First-principles data

barium platinum tin oxide (Ba2Pt3SnO12) (#8) was studied in HSE06, where its theoretical smallest direct band-gap energy Eg,dir equals 0.23 eV.
Within HSE06, GaPO4 (#82) is found to have a theoretical smallest direct band-gap energy Eg,dir of 7.10 eV and a theoretical band gap with SOC of 6.82 eV. In the lab, GaPO4 (P3121) shows a band gap of 7.1 eV.
Within r2SCAN, potassium mercury oxide (K2HgO2) (#139) is found to have a stiffness matrix element C11 of 46.0 GPa, a stiffness matrix element C12 of 19.5 GPa, a stiffness matrix element C13 of 22.3 GPa, a stiffness matrix element C33 of 105 GPa, a stiffness matrix element C44 of 10.1 GPa and a stiffness matrix element C66 of 22.3 GPa.
Within r2SCAN, MgPtZn4 (F-43m) is found to have a real part of the dielectric constant at a wavelength of 633 nm of 18 and an imaginary part of the relative permittivity at 633 nm of 32.
Within r²SCAN+rVV10, lithium thallium lutetium bromide (LiTl2LuBr6) (#14) is found to have a distance to the convex hull of 0.0 meV per atom, a cohesive energy of 3.55 eV per atom, a density of 5.95 g/cc and a formation energy with SOC of -1.532 eV per atom.
intermetallic Gd3Ni6Al2 (#229) was studied in r2SCAN, where its R(450 nm) equals 51 %, its R(550 nm) equals 62 %, its R(633 nm) equals 64 % and its R(650 nm) equals 65 %.
intermetallic W3Ru3Ir2 (#47) was studied in r2SCAN (remark: metallic, and in good metals electrons carry most of the heat), where its K/G equals 1.87, its compressional wave velocity equals 5.79 km/s, its transverse wave speed cT equals 3.23 km/s, its average sound velocity equals 3.60 km/s, its Debye temperature θD equals 440 K and its theoretical minimum κL equals 1.1 W/(m K).
Within r2SCAN, thallium samarium molybdenum oxide (TlSmMo2O8) (#60) is found to have a nearest-neighbour Mo–O distance of 1.73 Å, a nearest-neighbour Sm–O distance of 2.34 Å and a nearest-neighbour Tl–O distance of 2.79 Å.
Ti2NiPtSn2 (Pm) was studied in r²SCAN shifted to the HSE06 gap, where its n (E ∥ c, λ = 589 nm) equals 5.43, its refractive index at 589 nm for light polarized along b equals 5.80 and its RI (589 nm, ⊥ bc plane) equals 5.94.
intermetallic Ca2Zn3Ga2 (#12) was studied in r2SCAN, where its calcium electric field gradient (Vzz) equals 0.86 ×10²¹ V/m², its EFG asymmetry (Ca) equals 0.09, its absolute value of the nuclear quadrupole coupling constant of calcium equals 0.845 MHz, its Ca NQR frequency ν_NQR (highest line) equals 0.181 MHz, its gallium electric field gradient (Vzz) equals 6.20 ×10²¹ V/m² and its EFG asymmetry (Ga) equals 0.98.
LaCo6Ga6 (Immm) was studied in r2SCAN, where its saturation magnetization equals 0.64 T and its spin polarization at the Fermi level equals -36 %.
Within r2SCAN, sodium platinum hydride (Na2PtH8) (#12) is found to have a distance to the convex hull of 51 meV per atom, a cohesive energy of 2.72 eV per atom, a density of 3.77 g/cc and a formation energy with SOC of -0.307 eV per atom.
C12H12Br2N2Zn (#2) was studied in r²SCAN+SOC, where its Eg (r2SCAN+SOC) equals 3.68 eV.
Within r²SCAN+rVV10, (C12H14N2)Cl2 (#2) is found to have a mean Bader effective charge QB of C of 0.17 e, a mean Bader effective charge QB of H of 0.16 e, a mean Bader effective charge QB of N of -1.37 e and a mean Bader effective charge QB of Cl of -0.77 e.
TlInH (P1) was studied in r²SCAN+rVV10, where its ΔHf equals 0.06 eV per atom.
Within r2SCAN, calcium iridium phosphide (CaIr4P3) (#123) is found to have a R(450 nm) of 52 %, a R(550 nm) of 50 %, a R(633 nm) of 51 % and a R(650 nm) of 51 %.
Within r2SCAN, cobalt iridium sulfide (Co8IrS8) (#225) is found to have a cobalt electric field gradient (Vzz) of -3.24 ×10²¹ V/m², an EFG asymmetry (Co) of 0.14, an absolute value of the nuclear quadrupole coupling constant of cobalt of 32.9 MHz and a Co NQR frequency ν_NQR (highest line) of 7.03 MHz.
Y2FeRh2Ir2B4 (#69) was studied in r2SCAN, where its real part of the dielectric constant at a wavelength of 633 nm equals 2.7 and its imaginary part of the relative permittivity at 633 nm equals 26.
Within HSE06, cesium rubidium indium chloride (CsRbInCl3) (#12) is found to have a theoretical energy band gap of 2.06 eV.
Within r²SCAN+U, strontium yttrium copper oxide (Sr2YCu3O6) (#123) is found to have a max. atomic-sphere spin moment ms of 0.59 Bohr magnetons.
Within r2SCAN, intermetallic PdAgZn3 (#11) is found to have a mean Bader effective charge QB of Pd of -0.60 e, a mean Bader effective charge QB of Ag of -0.26 e and a mean Bader effective charge QB of Zn of 0.29 e.
potassium mercury thallium selenide (KHgTlSe) (#216) was studied in r²SCAN+rVV10 shifted to the HSE06 gap, where its n∞ equals 3.26, its ε∞ equals 10.6, its optical constant n at 589 nm equals 4.42, its photon energy at which the direct absorption coefficient reaches 1 μm⁻¹ equals 1.71 eV, its theoretical onset–gap separation (E_onset − E_gap) equals 0.00 eV and its photon energy at which the direct absorption coefficient reaches 10 μm⁻¹ equals 1.92 eV.
Within HSE06, sodium lithium cadmium fluoride (Na2LiCdF6) (#14) is found to have a theoretical smallest direct band-gap energy Eg,dir of 0.93 eV.
Within r2SCAN, ytterbium silver germanide (YbAgGe) (#189) is found to have a per-atom electron population of the occupied Yb(5d) states of 2.0, a DOS-weighted average of E − EF over occupied Yb 5d states of -3.16 eV, a per-atom electron population of the occupied Yb(4f) states of 13.6, a DOS-weighted average of E − EF over occupied Yb 4f states of -0.72 eV, a per-atom electron population of the occupied Ag(4d) states of 9.7 and a DOS-weighted average of E − EF over occupied Ag 4d states of -4.93 eV.
Mo5MnRh6 (Cmmm) was studied in r2SCAN, where its mean Bader effective charge QB of Mo equals 0.68 e, its mean Bader effective charge QB of Mn equals 0.68 e and its mean Bader effective charge QB of Rh equals -0.68 e.
Within r²SCAN+rVV10, indium telluride (In3Te) (#123) is found to have a nearest-neighbour In–Te distance of 3.30 Å and an In–In nearest-neighbor distance of 3.34 Å.
Within r²SCAN+rVV10, Zn3AsICl2 (#6) is found to have an energy separation between the two highest valence bands of 0.74 eV.
manganese tantalum oxide (MnTa2O6) (#136) was studied in r²SCAN+U, where its stiffness matrix element C11 equals 255 GPa, its stiffness matrix element C12 equals 166 GPa, its stiffness matrix element C13 equals 138 GPa, its stiffness matrix element C33 equals 391 GPa, its stiffness matrix element C44 equals 77.2 GPa and its stiffness matrix element C66 equals 187 GPa.
palladium copper germanide (Pd5CuGe) (#15) was studied in r2SCAN, where its mean Bader effective charge QB of Pd equals -0.16 e, its mean Bader effective charge QB of Cu equals 0.20 e and its mean Bader effective charge QB of Ge equals 0.62 e.
Within r²SCAN shifted to the HSE06 gap, CaSn(CO3)2 (#148) is found to have a n∞ of 1.84, an ε∞ of 3.40, an optical constant n at 589 nm of 1.89, a long-wavelength birefringence of 0.201, a birefringence at 589 nm of 0.223 and an Abbe value of 25.
C16H20O2S (#2) was studied in r²SCAN+rVV10, where its mean atomic volume equals 8.7 Å^3/atom.
Within r2SCAN, Sr2MgAu4Ga3 (P-4m2) is found to have a hyperbolic bandwidth of 0.00 eV and an interband ε2 averaged over 800–2500 nm of 35.